Computed values

We ran WC on CaLaRhNi in Amm2, no. 38 (remark: doubtful: it includes the strain energy of another functional's geometry) and found that its ΔEf is -0.37 eV per atom.

When CdHg3ZnS5 in R3m, no. 160 is calculated with PBEsol, the elastic stiffness c44 is 16.02 GPa, the VRH Poisson's ratio is 0.370, the longitudinal wave velocity of the polycrystalline aggregate is 3.642 km/s, the shear sound speed (polycrystalline) is 1.655 km/s and the Debye temperature (elastic) is 192.7 K.

When Al6PAs5 in C222, no. 21 (+0.75% biaxial strain in the (001) plane) is calculated with PET-MAD-S 1.6 (machine-learned potential), the average κL at room temperature is 50.87 W/(m·K) and the direction-averaged lattice contribution to the thermal conductivity at room temperature with every element isotopically pure is 50.87 W/(m·K).

We ran PBEsol on Ba2ZrPbO6 in Fm-3m (+1% uniaxial strain along [111]) and found that its average volume per atom is 15.1 Å³ per atom.

We ran r2SCAN on CaAgAuIn in F-43m, no. 216 and found that its D(E) averaged from about 0.4 eV below to about 0.4 eV above EF is 0.374 states/eV per atom, its maximum zone-centre phonon frequency ω_max of the modelled cell is 199.8 cm-1 and its mixing energy relative to CaAg2In and CaAu2In in the Fm-3m structure is -9.184 meV/atom.

We ran SevenNet-l3i5 (machine-learned potential) on Sr2MgCdAl8 in Immm and found that its shear modulus (VRH average) is 18.77 GPa, its Hill Young's modulus EH is 49.91 GPa, its maximum zone-centre phonon frequency ω_max of the modelled cell is 306.6 cm-1, its mixing energy relative to SrMgAl4 and SrCdAl4 in the P6/mmm structure is -5.261 meV/atom, its VRH Poisson's ratio is 0.329 and its longitudinal wave velocity of the polycrystalline aggregate is 4.783 km/s.

We ran EV93 on VRuAgZn in F-43m and found that its magnetic moment per atom is 0.35 μB per atom.

We ran HSE06+D3(BJ) on ZnBiI in Cmcm (-1.6% uniaxial strain along [001]) and found that its calculated electronic band gap is 0.68 eV.

When Ga2NAs in P-4m2, no. 115 (+3% shear strain between [110] and [001]) is calculated with PET-OMat-S (machine-learned potential), the softest optical mode frequency at q = 0 (negative if unstable) is 51.00 cm-1.

When Zr2Nb2VN5 in P3m1 is calculated with HSE06, the calculated electronic band gap is 0.00 eV.

When Ba3Zn2As4 in C2/m, no. 12 is calculated with PBEsol, the ΔEf is -0.88 eV per atom.

When Ga4PAs2Sb in R3m, no. 160 is calculated with LDA, the average volume per atom is 22.9 Å³ per atom.

Experiment gives unstrained Ba2CaWO6 (I4/m) a band gap of 3.6 eV (powder, diffuse reflectance). We ran rev-vdW-DF2 on Ba2CaWO6 in C2/m, no. 12 (-2% uniaxial strain along [001]) and found that its calculated electronic band gap is 2.82 eV.

We ran PET-OMat-S (machine-learned potential) on TiTa3 in Cmcm, no. 63 and found that its average volume per atom is 18.0 Å³ per atom.

We ran PBEsol on Rb2LiAlF6 in P-3m1 and found that its elastic stiffness c13 is 1.88 GPa, its elastic stiffness c33 is 83.58 GPa, its elastic stiffness c44 is 1.78 GPa and its VRH Poisson's ratio is 0.339.

We ran HSE06 on ordered Sn0.5Ge0.5O2 in Cmmm, no. 65 and found that its calculated minimum direct band gap is 2.929 eV.